Task: estimate the r2SCAN+rVV10 result for ordered PbSe$_{0.25}$Te$_{0.75}$ in P4/mmm (+3% biaxial strain parallel to (110), zero out-of-plane strain).
Answer: total energy per atom referenced to zero strain 21.83 meV atom⁻¹ and avg. in-plane stress (+ = tension) 3.286 GPa

Q: What does r2SCAN give for ordered Hf$_{0.25}$Ti$_{0.75}$N in Pm-3m?
A: The cell parameter a is 4.325 Å, the density is 7.761 g/cm³ and the average nearest-neighbor distance is 2.163 Å.

Task: estimate the PBEsol result for HfCu3 in Pm-3m (on the lattice of VCu3).
Answer: calculated energy gap 0.00 eV

Task: estimate the PBEsol result for Rb$_2$Na$_2$HgP$_2$ in R-3m.
Answer: elastic stiffness c33 42.23 GPa, elastic stiffness c44 2.42 GPa, Voigt-Reuss-Hill Poisson ratio ν$_{VRH}$ 0.377 and longitudinal sound speed in the polycrystalline material 2.671 km s⁻¹

Task: estimate the rMS-RPBEl result for WPd2Ag in P4/mmm (+1.5% biaxial strain in the (001) plane).
Answer: mean density of states in a window of roughly ±0.2 eV centred on E$_F$ 0.438 states/eV per atom, mean Fermi velocity ⟨v$_F$⟩ 5.768 10⁵ m/s, total energy per atom referenced to zero strain 6.471 meV atom⁻¹ and avg. in-plane stress (+ = tension) 4.349 GPa

Q: What does r2SCAN give for Ir$_4$NiSi$_2$ in R-3m (biaxially strained by +1.5% in the (0001) plane)?
A: The lattice strain Δd/d$_0$ of the (0001) planes is -1.175 %.

Q: What does vdW-DF3-opt1 give for TiTa$_2$Nb$_3$C$_3$ in R3?
A: The mean density of states in a window of roughly ±0.2 eV centred on E$_F$ is 0.596 states/eV per atom.

Q: What does LDA give for MgGe$_2$I$_6$ in C2/m?
A: The ΔH$_f$ is -0.94 eV per atom.

Q: What does r2SCAN give for BeZnPb2SbPAs2 in P1?
A: The cell volume per atom is 25.7 Å3/atom.

Q: What does HSE06 give for D019 Fe$_3$Sn in P6$_3$/mmc (biaxially strained by +2.4% in the (0001) plane)?
A: The cell volume per atom is 15.3 Å3/atom.
Measurements on unstrained Fe3Sn (P63/mmc) find a volume of 13.98 Å³/atom (diffraction).

Q: What does DD-r2SCANH give for Cu$_2$CdGeS$_2$Te$_2$ in C2?
A: The calculated energy gap is 1.00 eV.

Q: What does SG4 give for Ti$_3$SiC in Pm-3m?
A: The cell volume per atom is 13.6 Å3/atom.

Q: What does r2SCAN give for Rb$_2$SrPb$_2$Se$_4$ in C2/m?
A: The electron effective mass m* is 0.35 m_0.

Q: What does r2SCAN give for Ti$_6$Mn$_3$TlSn$_2$ in Cmmm?
A: The mean density of states in a window of roughly ±0.4 eV centred on E$_F$ is 0.738 states/eV per atom.

Task: estimate the r2SCAN result for barium titanate (BaTiO$_3$) in Amm2.
Answer: cell parameter a 3.964 Å, b-axis lattice constant 5.715 Å, lattice parameter c 5.748 Å, density 5.948 g/cm³, average nearest-neighbor distance 2.064 Å and shortest center-to-vertex distance in the Ba coordination polyhedron 2.770 Å
When it is measured, a = 3.99, b = 5.669, c = 5.682 Å (diffraction, on the paper's own axes). When BaTiO3 (tetragonal, P4mm) is measured, the density is 6.06 g/cm³ (single crystal, 299 K).

Task: estimate the Hartree-Fock+SOC result for ordered HgSe$_{0.6}$Te$_{0.4}$ in R3m.
Answer: cell volume per atom 33.6 Å3/atom

Task: estimate the PBEsol+SOC result for tantalum digermanide (TaGe$_2$) in P4/nmm (remark: doubtful: it includes the strain energy of another functional's geometry).
Answer: energy relative to the P6222 phase 106.6 meV atom⁻¹

Task: estimate the PBEsol result for Al$_6$P$_5$Sb in P3m1 (remark: without LO-TO splitting).
Answer: top zone-centre optical mode 462 cm^-1

Task: estimate the mBEEF result for Rb$_2$LuScS$_4$ in P2/m.
Answer: harmonic average of the effective mass of holes over crystal directions 0.582 m_0

Q: What does LDA give for indium monoselenide (InSe) in R-3m?
A: The calculated lowest direct bandgap is 0.177 eV.
Measurements on InSe (layered) find a smallest direct gap of 1.42 eV (optical).

Task: estimate the r2SCAN result for SrYAgSe$_3$ in C2/m (remark: doubtful).
Answer: ε$_∞$ (isotropic average) 6.729 and static refractive index n(0) averaged over directions 2.594

Task: estimate the LDA result for LiSrP in P6$_3$/mmc (cell parameters taken from LiSrAs).
Answer: calculated lowest direct bandgap 1.358 eV

Task: estimate the PBEsol result for CaAuSi$_3$ in I4mm (cell parameters taken from CaCuSi$_3$).
Answer: resistivity ρ at 300 K 18.0 uOhm cm

Task: estimate the MACE-MPA-0 (machine-learned potential) result for Li$_2$NaInCl$_6$ in R3 (remark: without LO-TO splitting).
Answer: top zone-centre optical mode 271 cm^-1